Experimentally, NiSi (Pnma) has a bulk modulus of 165 GPa (powder, 300 K, synchrotron X-ray diffraction in a diamond anvil cell). MnP-type nickel monosilicide was studied in r²SCAN, where its bulk modulus equals 181 GPa. Within r²SCAN, beryllium silicon nitride (P4̄m2) (temperature: 300, grain: 2) is found to have a lattice thermal conductivity in its best direction at 300 K by the Boltzmann equation in r2SCAN of 320.72 W/(m K), a mean lattice thermal conductivity with one isotope of each element at 300 K by the Boltzmann equation in r2SCAN of 293.21 W/(m K), a share of the heat-carrying phonons' scattering that is by four-phonon collisions at 300 K by the Boltzmann equation in r2SCAN of 2.1 %, a free path beyond which half of the heat is carried at 300 K by the Boltzmann equation in r2SCAN of 157.6 nm, a lattice thermal conductivity along a at 300 K by the Boltzmann equation in r2SCAN of 320.72 W/(m K) and a lattice thermal conductivity along b at 300 K by the Boltzmann equation in r2SCAN of 320.72 W/(m K). Within r²SCAN+rVV10, Bi2BeB2O7 (P-421m) is found to have a volume of 10.4 Å³/atom. Within r²SCAN, antiperovskite Li₃HTe is found to have a bulk modulus of 35 GPa. Ti₂SnO₆ (P3̄1m) was studied in HSE, where its calculated band gap equals 3.47 eV. FeZn₃ (R3̄m) was studied in r²SCAN, where its volume equals 13.1 Å³/atom. Pt₅ZnAs (P4/mmm) was studied in r²SCAN, where its density equals 16.90 g/cm³, its energy above competing phases equals -6 meV/atom, its cohesive energy equals 5.01 eV/atom and its states at Fermi level equals 0.45 per eV per atom. Within r²SCAN+rVV10, Zn₄SbPI₂ (I4̄2m) is found to have an energy of formation of -0.31 eV/atom.